Computed values

Calculations on MgPt$_{4}$Zn$_{3}$ [I4/mmm] (-2.4% biaxial strain in the (100) plane) with PET-OMAD-S (machine-learned potential) yield an atomic volume of 13.9 Å³/atom.
Calculations on HfZrMoN$_{2}$ [Cm] with SOGGA yield an atomic volume of 12.7 Å³/atom.
Calculations on Ti$_{4}$MoCo [Cmmm] with DFT (r2SCAN) yield an atomic volume of 15.2 Å³/atom.
With BEEF-vdW, we obtain for VSn [P2$_{1}$3] an atomic volume of 18.1 Å³/atom.
Calculations on MnSn$_{2}$TaO$_{8}$ [Immm] with DFT (r2SCAN) yield an atomic volume of 11.7 Å³/atom.
With rev-vdW-DF2, we obtain for SrBr$_{2}$ [R$\bar{3}$m] an atomic volume of 36.3 Å³/atom. In the lab, SrBr2 (P4/n) shows a volume of 32.08 Å³/atom (diffraction).
With HSE03, we obtain for Ni$_{5}$Co$_{2}$Sn [I4/mmm] (remark: doubtful) an atomic volume of 12.0 Å³/atom.
Calculations on Sn$_{3}$Si$_{2}$ [R$\bar{3}$m] (at 0.5 GPa) with DFT-PBEsol yield an atomic volume of 28.2 Å³/atom.